Benchmark for Cr2GeC MAX phase

Density
- calculated, DFT-PBEsol: 7.22 g/cm³
- calculated, DFT (r2SCAN): 6.57 g/cm³
- calculated, DFT-PBE: 6.94 g/cm³
- expt.: 6.9 g/cm³ (211 MAX phase)
- expt.: 6.88 g/cm³ (theoretical density from lattice parameters)

Lattice constant c
- calculated, vdW-DF-cx: 11.88 Å
- calculated, DFT (LDA): 11.77 Å
- calculated, rev-vdW-DF2: 11.91 Å
- calculated, LAK: 12.38 Å
- calculated, DFT (r2SCAN): 12.04 Å
- calculated, DFT-PBEsol: 11.88 Å
- calculated, r2SCAN0: 12.53 Å
- calculated, DFT-PBE: 12 Å
- calculated, hybrid DFT (HSE06): 12.44 Å
- calculated, PBE0: 12.45 Å
- calculated, RPBE: 12.11 Å
- calculated, r2SCAN+rVV10: 11.93 Å
- calculated, HSEsol: 12.27 Å
- calculated, revTPSS: 11.9 Å
- expt.: 12.08 Å (MAX phase)
- expt.: 12.122 Å (Cr2AlC type)

Lattice constant a
- calculated, RPBE: 2.971 Å
- calculated, DFT-PBEsol: 2.9 Å
- calculated, HSEsol: 3 Å
- calculated, SCAN: 3.014 Å
- calculated, hybrid DFT (HSE06): 3.025 Å
- calculated, HSE06+D3: 2.99 Å
- calculated, B3LYP: 3.07 Å
- calculated, DFT-PBE: 2.934 Å
- calculated, vdW-DF2: 3.044 Å
- calculated, DFT (LDA): 2.879 Å
- calculated, DFT (r2SCAN): 3.024 Å
- calculated, r2SCAN0: 3.026 Å
- calculated, optB86b-vdW: 2.933 Å
- calculated, PBE0: 3.022 Å
- expt.: 2.95 Å (MAX phase)
- expt.: 2.954 Å (MAX phase)
- expt.: 2.955 Å (powder XRD)

Young's modulus
- calculated, DFT (r2SCAN): 192 GPa
- calculated, DFT (LDA): 253 GPa
- calculated, vdW-DF3-opt2: 234 GPa
- calculated, AM05: 242 GPa
- calculated, optB86b-vdW: 237 GPa
- calculated, r2SCANh: 245 GPa
- calculated, B3LYP: 209 GPa
- calculated, vdW-DF-cx: 242 GPa
- calculated, revTPSS: 260 GPa
- calculated, hybrid DFT (HSE06): 245 GPa
- calculated, DFT-PBEsol: 239 GPa
- calculated, BLYP: 186 GPa
- calculated, BEEF-vdW: 228 GPa
- calculated, DFT-PBE: 227 GPa
- expt.: 208 GPa (211 MAX phase)
- expt.: 200 GPa (polycrystal)
- expt.: 245 GPa

Poisson's ratio
- calculated, AM05: 0.319
- calculated, DFT-PBE: 0.294
- calculated, optB86b-vdW: 0.297
- calculated, hybrid DFT (HSE06): 0.236
- calculated, vdW-DF2: 0.294
- calculated, DFT (LDA): 0.321
- calculated, DFT (r2SCAN): 0.158
- calculated, revPBE: 0.285
- calculated, SCAN: 0.226
- calculated, DFT-PBEsol: 0.308
- calculated, revTPSS: 0.284
- calculated, MS2: 0.261
- calculated, LAK: 0.23
- calculated, r2SCANh: 0.238
- expt.: 0.29 (ultrasound)

Band gap
- calculated, DFT (r2SCAN): 0.00 eV
- calculated, rSCAN: 0.00 eV
- calculated, DFT-PBE: 0.00 eV
- calculated, DFT-PBEsol: 0.00 eV
- calculated, rVV10: 0.00 eV
- expt.: 0 eV (Cr2AlC type, a metal, no gap)

Shear modulus
- calculated, DFT-PBEsol: 91.3 GPa
- calculated, RPBE: 84.3 GPa
- calculated, revPBE+D3: 104 GPa
- calculated, LAK: 90.5 GPa
- calculated, vdW-DF3-opt2: 89.8 GPa
- calculated, vdW-DF2: 66.4 GPa
- calculated, r2SCAN0: 102 GPa
- calculated, optB86b-vdW: 91.4 GPa
- calculated, DFT-PBE: 87.6 GPa
- calculated, DFT (LDA): 95.6 GPa
- calculated, B3LYP: 84.1 GPa
- calculated, hybrid DFT (HSE06): 99 GPa
- calculated, DFT (r2SCAN): 82.6 GPa
- calculated, SCAN: 90.3 GPa
- expt.: 80 GPa (ultrasound)

Bulk modulus
- calculated, DFT-PBEsol: 207 GPa
- calculated, rev-vdW-DF2: 194 GPa
- calculated, revPBE+D3: 208 GPa
- calculated, HSEsol: 148 GPa
- calculated, revPBE: 170 GPa
- calculated, vdW-DF2: 139 GPa
- calculated, DFT (r2SCAN): 95 GPa
- calculated, hybrid DFT (HSE06): 155 GPa
- calculated, DFT (LDA): 235 GPa
- calculated, PET-OMat, Reuss's bound at 300 K, on a structure that the potential relaxed and DFT didn't: 162 GPa
- calculated, MS2: 168 GPa
- calculated, revTPSS: 200 GPa
- calculated, PBE+D3: 204 GPa
- calculated, DFT-PBE: 183 GPa
- expt.: 182 GPa (compression to 50 GPa)
- expt.: 169 GPa (anvil cell compression)
- expt.: 165 GPa (sound velocities)